Simulation summary

tetragonal LaSi6 in P4/nbm, No. 125 by MACE-MPA-0 (machine-learned potential) => volume per atom 18.2 Å³/atom
trigonal Au2CuSn3 in P-3m1, No. 164, +0.75% [0001] uniaxial strain by PET-OMat-S (machine-learned potential) => volume per atom 22.4 Å³/atom
rhombohedral CdZnSe2 in R3m, No. 160 by MACE-MPA-0 (machine-learned potential) => volume per atom 26.8 Å³/atom
hexagonal SrLa in P-6m2, No. 187 by PBEsol => volume per atom 41.4 Å³/atom
triclinic Li2Al2SiGe3O12 in P1, No. 1, -0.8% [100] uniaxial strain by PBE => volume per atom 10.8 Å³/atom
tetragonal Sr2HfZrO6 in I4/m, No. 87, biaxial ε_∥ = -0.5%, (001) plane by CHGNet 0.3.0 (machine-learned potential) => volume per atom 14.0 Å³/atom
rhombohedral GeSi5C2 in R3m, No. 160 by PBEsol => volume per atom 14.4 Å³/atom
tetragonal LuBiTi2O6 in P4/mmm, No. 123 by LDA => volume per atom 11.4 Å³/atom
cubic Na3AsSe3 in P2_13, No. 198 by PET-MAD-S 1.6 (machine-learned potential) => volume per atom 25.2 Å³/atom
rock-salt MgO by rSCAN => volume per atom 9.3 Å³/atom; vs experimental value: volume = 9.35 Å³/atom (300 K, diffraction)
rhombohedral PtNi3Si4 in R3, No. 146 by PBEsol => volume per atom 12.0 Å³/atom
Cd2Mn3O8 in C2/m, -1.5% biaxial strain in the (010) plane by LDA => volume per atom 10.5 Å³/atom; vs experimental value: unstrained Cd2Mn3O8 (C2/m): volume = 11.22 Å³/atom (diffraction)
tetragonal LaRh2As2 in P4/nmm, No. 129, biaxial ε_∥ = -1.5%, (001) plane by r2SCAN => volume per atom 18.4 Å³/atom
tetragonal NdOBr in P4/nmm, No. 129 by PBEsol (remark: not the ground state) => volume per atom 19.6 Å³/atom; vs experimental value: volume = 20.49 Å³/atom (diffraction)
SbPbPO6 in P312 by MACE-MPA-0 (machine-learned potential) => volume per atom 13.4 Å³/atom
tetragonal Ga3AlP2As2 in P-4m2, No. 115 by PBEsol => volume per atom 21.5 Å³/atom